Simulation summary

r2SCAN+rVV10 gives NaTaSe2 in P63/mmc a shear modulus of elasticity of 49 GPa and an elastic modulus of 121 GPa.
r2SCAN+U gives Lu3BiMo2O12 in P2 a Γ_4ph/Γ_total of heat-carrying phonons at room temperature (r2SCAN+U, BTE) of 13.3 %.
DFT-HSE06 gives AlSbO4 in Cmmm (temperature: 300) a HSE06 κ_ph(300 K) along the crystallographic c axis from the Peierls–Boltzmann equation of 58.29 W/m·K.
Boltzmann equation in PET-OMat, on a structure that the potential relaxed and DFT didn't gives MgCoCr4O8 in F-43m (temperature: 300) a MLIP-BTE average phonon linewidth normalized by frequency at room temperature of 0.50 %, a proportion of lattice thermal conductivity due to interband phonon tunnelling at room temperature (Boltzmann transport, machine-learned interatomic potential) of 1.00 %, a 4ph share of the total scattering rate of heat-carrying phonons at room temperature (phonon BTE with an ML potential) of 3.0 % and a phonon mean free path at which the normalized cumulative κ_L reaches 0.5 (BTE with an MLFF, T = 300 K) of 208.1 nm.
r2SCAN's bands fitted to HSE06's (with spin-orbit coupling) gives rock-salt ScN in Fm-3m an input bandgap (HSE06+SOC) of 0.89 eV.
r2SCAN+U with independent particles and r2SCAN+U's gap, where absorption reaches 1 per μm gives AlCr6Rh3O24 in R3 (remark: by direct transitions alone, 0.06 eV above the indirect gap) a threshold energy hν for an absorption coefficient of 1 per micron of 1.22 eV.
r2SCAN+U predicts that Sm4Cu3MoO12 in P21/m has a heat of formation of -2.59 eV per atom.
DFT-r2SCAN gives kesterite-type Cu2ZnSiSe4 a volume of 21.1 Å³ per atom.
r2SCAN+rVV10 predicts that ZrTa2S6 in C2/m has a total DOS at the Fermi energy of 0.463 per eV per atom.
DFT-r2SCAN gives Mg3ScTi15N20 in R3m a shear modulus of elasticity of 199 GPa and an elastic modulus of 476 GPa.
DFT-r2SCAN gives HfGeTe in P4/nmm a room-temperature resistivity of 16.4 micro-ohm cm.
TASK gives CaZnO2 in P3m1 a calculated E_gap of 3.52 eV.
DFT-r2SCAN predicts that HgCdZn2S4 in I-42m has a heat of formation of -0.73 eV per atom.
DFT-r2SCAN predicts that Ag2CuTaS4(110) surface in P-42m has a surface energy per unit area of 0.48 J m-2.
DFT-r2SCAN gives Hg2Ta2O7 pyrochlore(211) surface a surface energy per unit area of 1.12 J m-2.
DFT-HSE06 gives vacancy-ordered double perovskite Cs2PtI6 a calculated direct gap E_g^dir of 1.18 eV. In experiments on it, the optical gap is 1.3 eV (powder, UV-vis-NIR with integrating sphere).